First-principles data

monoclinic C16H15N3O2 (Cc) / r2SCAN+rVV10 / volume per atom 9 Å3/atom
monoclinic Cs2VCl4F2 (C2/m) / r2SCAN+U+rVV10 / volume per atom 26 Å3/atom
vaterite CaCO3 (C2/c) / r²SCAN / volume per atom 13 Å3/atom; vs measured: volume 12.03 Å³/atom (diffraction)
monoclinic C10H13ClN2O3S (P21) / r2SCAN+rVV10 / volume per atom 10 Å3/atom
Hf2TiNi2Pd2P4 (Pm) / r²SCAN / volume per atom 15 Å3/atom
tetragonal CuMgO2 (I41/amd) / r²SCAN / volume per atom 10 Å3/atom
Sr3Pd2 (R-3) / r²SCAN / volume per atom 31 Å3/atom
tetragonal Li2YPO (P4/mmm) / r²SCAN / volume per atom 15 Å3/atom
triclinic C16H14N2O10 (P-1) / r2SCAN+rVV10 / volume per atom 9 Å3/atom; vs measured: volume 10.25 Å³/atom (298 K, diffraction)
YRuH4 (P21/c) / r²SCAN / volume per atom 9 Å3/atom
trigonal Ca2SnS3 (P-3m1) / r²SCAN / volume per atom 24 Å3/atom
orthorhombic WCrRuPt (Pmmm) / r²SCAN / volume per atom 14 Å3/atom
cubic ScHfPdPt (F-43m) / r²SCAN / volume per atom 18 Å3/atom
MnSnTe4 (P2/m) / r2SCAN+rVV10 / volume per atom 30 Å3/atom
orthorhombic Tl2CuMgCl5 (Cmc21) / r2SCAN+rVV10 / volume per atom 25 Å3/atom
monoclinic NaZnInCl4 (P21/m) / r2SCAN+rVV10 / volume per atom 26 Å3/atom
Cd2NiF6 (P42/mnm) / r2SCAN+U / volume per atom 14 Å3/atom
tetragonal Y4BSeS2 (I-4m2) / r²SCAN / volume per atom 22 Å3/atom
monoclinic C14H18O3 (P21) / r2SCAN+rVV10 / volume per atom 8 Å3/atom
tetragonal Mn2VO6 (P42/mnm) / r2SCAN+U / volume per atom 10 Å3/atom
La2V2N5 (C2/m) / r²SCAN / volume per atom 13 Å3/atom
monoclinic DyTiO3Cl (C2/m) / r²SCAN / volume per atom 15 Å3/atom
hexagonal Sc6RhSn2 (P-62m) / r²SCAN / volume per atom 22 Å3/atom
hexagonal TmNiAl (P-62m) / r²SCAN / volume per atom 17 Å3/atom
cubic Cs2NaPbF6 (Fm-3m) / r²SCAN / volume per atom 19 Å3/atom
tetragonal Cr2VO5 (I41/amd) / r2SCAN+U / volume per atom 12 Å3/atom
orthorhombic Sc3Ni4Sn2Si2 (Immm) / r²SCAN / volume per atom 16 Å3/atom
trigonal BaScPt2Ga2 (P-3m1) / r²SCAN / volume per atom 22 Å3/atom
monoclinic Li2MgZrTe4 (P2/m) / r2SCAN+rVV10 / volume per atom 26 Å3/atom
orthorhombic WRh (Pmma) / r²SCAN / volume per atom 15 Å3/atom
Sc2Zr3Si4 (P21/c) / r²SCAN / volume per atom 19 Å3/atom
MoRh2Pt (Ama2) / r²SCAN / volume per atom 14 Å3/atom